First-principles data

formula & symmetry & case & lab value & method & remark & result \\
\hline
Ti2CN & #166 & zirconium-for-titanium substitution (ZrTi), Zr doping level: 25% & - & rSCAN & - & mean density of states in a window of roughly ±0.4 eV centred on E_F 0.297 states/eV per atom \\
ordered Hg0.5Zn0.5S (11-20) surface & #156 & 7.9 Å thin film & - & HSE06@PBE & - & calculated energy gap 2.51 eV \\
Pt2SSe3 & Pm & sheet, 1 layer & - & rev-vdW-DF2 & - & calculated energy gap 1.35 eV \\
AgSrSeF (100) surface & #129 & 8.4 Å thin film & - & PBE & - & valence band maximum below the vacuum level 3.72 eV \\
ordered In0.5Al0.5N (11-20) surface & #156 & 5.0 Å thin film & - & PBEsol & - & average nearest-neighbor distance ⟨d_NN⟩ 1.902 angstrom; film thickness measured between the outermost atomic centers 3.578 angstrom; closest atom–atom distance 1.808 angstrom \\
sodium & #229 & - & volume 39.49 Å³/atom (293 K, diffraction) & PBEsol & - & volume 36.2 Å³ per atom \\
ordered Cd0.5Zn0.5Se (11-20) surface & #156 & 8.3 Å thin film & - & HSE06@PBE & - & electron affinity χ 3.84 eV \\
In2Zn2CdO6 & #160 & neutral zinc-on-indium antisite (ZnIn) (5-fold site), 44-site supercell & - & HSE06+D3(BJ) & doubtful & calculated largest E_g near the Fermi energy 1.324 eV \\
Zr5CN4 (110) surface & #139 & 4.6 Å thin film & - & LDA & doubtful: it includes the strain energy of another functional's geometry & E_surf 1.95 J/m2 \\
ordered MgSn0.5Si0.5N2 & #82 & - & - & SevenNet-0 (machine-learned potential) & - & volume 12.6 Å³ per atom \\
PbGe7 & #156 & - & - & PBEsol & - & mean density of states in a window of roughly ±0.4 eV centred on E_F 0.153 states/eV per atom \\
TiSSe & - & bromine-for-selenium substitution (BrSe) in a sheet, Br doping level: 25% & - & LDA & - & mean density of states in a window of roughly ±0.4 eV centred on E_F 0.418 states/eV per atom \\